Computed values

We ran HSE06@PBE on CaF4Pb in R-3m, #166 and found that its calculated energy band gap is 5.85 eV.
Measurements on unstrained AlAs (F-43m) find a band gap of 2.13 eV (indirect). When WZ AlAs (+1.5% strain along the [1-100] axis, no transverse cell relaxation) is calculated with PBE, the calculated energy band gap is 1.53 eV.
When CuAlTi2O6 in R3 (-2.25% biaxial strain in the (0001) plane, other dimensions held) is calculated with HSE06, the calculated energy band gap is 2.20 eV.
When Pb4HgSnSe6 in P-3m1 is calculated with LDA+SOC, the calculated energy band gap is 0.00 eV.
When Li4N4NbSc in P2/m, #10 (-3% strain along the [100] axis, no transverse cell relaxation) is calculated with PBEsol, the calculated energy band gap is 0.97 eV.
When BaCaLuAsO6 in F-43m is calculated with PBE+D3(BJ), the calculated energy band gap is 2.93 eV.
We ran PBE on a 2D form of HfS4Sn and found that its calculated energy band gap is 0.32 eV.
We ran PBEsol on TiPt3Al8 in C222 (on the lattice of TiCu3Al8) and found that its calculated energy band gap is 0.00 eV.
As measured, unstrained AsB (zincblende, F-43m) has a band gap of 1.82 eV. We ran GW (G0W0 from PBE) on wurtzite AsB ((0001)-plane biaxial strain: -1.2%) and found that its calculated energy band gap is 1.77 eV.
When a sheet of CdZnBr4 (on the lattice of CdZnCl4) is calculated with HSE06, the calculated energy band gap is 4.69 eV.
Measurements on PbBiO2Cl (Cmcm) find an optical gap of 2.45 eV (at an unstated temperature, by diffuse reflectance, on a powder). When PbBiO2Cl in Cmcm (-1% biaxial strain in the (100) plane) is calculated with PBE, the calculated energy band gap is 1.99 eV.
We ran HSE06@PBE on CaNa2O4Sn in C2/m, #12 ((010)-plane biaxial strain: +0.8%) and found that its calculated energy band gap is 3.70 eV.
As measured, In0.5Ga0.5P (R3m) has a band gap of 1.85 eV (CuPt-ordered, 298 K, ordered alloy, smallest gap observed). We ran HSE06 on CuPt-ordered In0.5Ga0.5P in R3m, #160 and found that its calculated energy band gap is 1.32 eV.
We ran PBE+D3(BJ) on CdO6Sn5 in P4mm, #99 (remark: doubtful: the gap is so narrow that the bands may be crossed or inverted) and found that its calculated energy band gap is 0.11 eV.
When Al4PAs3 in Cm is calculated with HSE03, the calculated energy band gap is 1.96 eV.
We ran LAK on Cl3Cs2F3GaTl in R3m, #160 and found that its calculated energy band gap is 1.60 eV.
When Hf2ZrTiO8 in R3m (at 2 GPa) is calculated with PBE, the calculated energy band gap is 1.94 eV.
We ran AM05 on Pd8In2Se in P4/mmm and found that its calculated energy band gap is 0.00 eV.
Experiment gives GaN (F-43m) a band gap of 3.3 eV (zincblende, low temperature). We ran HSE06 on zinc-blende GaN and found that its calculated energy band gap is 2.78 eV.
We ran HSE06 on 4H-CGe ((0001)-plane biaxial strain: -2%) and found that its calculated energy band gap is 3.04 eV.
When ordered In0.5Al0.125Ga0.375P0.75As0.25 in Pm, #6 is calculated with GLLB-SC, the calculated energy band gap is 0.70 eV.
When ordered WS0.5Se1.5 in P3m1, #156 (+1% strain along the [1-100] axis, no transverse cell relaxation) is calculated with HSE06@PBE, the calculated energy band gap is 1.22 eV.
When rhombohedral perovskite KNbO3 (initial structure: R3c) is calculated with HSE06+D3(BJ), the calculated energy band gap is 3.53 eV.
In experiments on BiCuSeO (ZrCuSiAs type, P4/nmm) at ambient pressure, the band gap is 0.8 eV. When BiCuSeO in P4/nmm (at 5 GPa) is calculated with r2SCAN, the calculated energy band gap is 0.71 eV.